Calculated properties

low quartz (SiO₂), +2% (0001) biaxial strain; PET-OMAD-S+D3(BJ) (machine-learned potential); volume: 12.8 A^3/atom [measured: unstrained SiO2 (P3221): volume 12.56 Å³/atom (diffraction)]